{"compound": "HgCo3O6", "space_group": "C2/m", "method": "derived from a Pourbaix diagram (r2SCAN+U, with tabulated energies of ions and oxides)", "highest energy above the Pourbaix hull per Co atom at pH 14 for potentials from 0.6 to 1.5 V [eV]": 0.88}
{"compound": "spinel cadmium cobaltite", "method": "derived from a Pourbaix diagram (r2SCAN+U, with tabulated energies of ions and oxides)", "highest energy above the Pourbaix hull per Co atom at pH 14 for potentials from 0.6 to 1.5 V [eV]": 0.19}
{"compound": "layered LCO", "space_group": "R-3m", "method": "derived from a Pourbaix diagram (r2SCAN+U, with tabulated energies of ions and oxides)", "highest energy above the Pourbaix hull per Co atom at pH 14 for potentials from 0.6 to 1.5 V [eV]": 0.32}